Computed values

Formula; Symmetry; Case; Functional; Result; measured
Rb₃KI₄; No. 65; -3% biaxial strain in the (001) plane, other dimensions held; r²SCAN+D3(BJ)-ATM; calculated band gap E_g 4.64 eV; -
rhenium triboride; No. 166; -; DFT-PBEsol; "phonon-limited basal-plane resistivity at 300 K 60.84 micro-ohm cm; phonon resistivity ρ_ph parallel to c at T = 300 K 33.61 micro-ohm cm; dimensionless electron–phonon coupling λ_el-ph 0.988; electron MFP at 300 K 2.749 nm"; -
Ga5P4Sb; Imm2; -; PBEsol+D3; atomic volume 21.7 Å³ per atom; -
RbSnScF₆; No. 1; -; DFT-PBEsol; "direction-averaged hole mass m_h (harmonic mean) 2.884 m0; Hill-averaged shear modulus G_H 7.97 GPa; Young's modulus (Voigt–Reuss–Hill average) 20.13 GPa; ν_VRH 0.263; polycrystalline P-wave velocity 2.548 km/s"; -
Bi2Te2Se; C2/m; -; DFT (LDA); atomic volume 31.2 Å³ per atom; -
rock-salt sodium bromide; -; -; PET-OMAD-S (machine-learned potential); atomic volume 26.1 Å³ per atom; volume = 26.64 Å³/atom (diffraction)
KAuO2; Cmcm; -; DFT (r2SCAN); "lowest zone-centre optic mode frequency (negative when imaginary) 82.12 cm⁻¹; ⟨ε_∞⟩ 3.486; zero-frequency electronic refractive index (directional average) 1.867"; -
CaIn₂PbCl₆; No. 146; -; DFT (r2SCAN); "lattice parameter along the a axis 7.705 Å; length of lattice vector c 18.66 Å; ρ_calc 3.582 g/cm3; nearest-neighbor distance averaged over all atoms 2.832 Å"; -
NbCrCo; No. 74; at 12 GPa; DFT (r2SCAN); calculated band gap E_g 0.00 eV; -
Mg5S4Te; R3m; -; DFT-PBEsol; atomic volume 24.4 Å³ per atom; -
InAl₄P₃As₂; No. 160; at 1.5 GPa; DFT (r2SCAN); volumetric change -1.798 %; -
Sc₂TlO₄F; No. 12; -; DFT-PBEsol; "transverse sound velocity v_t of the polycrystalline aggregate 2.564 km/s; Debye temperature from elastic constants 382.9 K"; -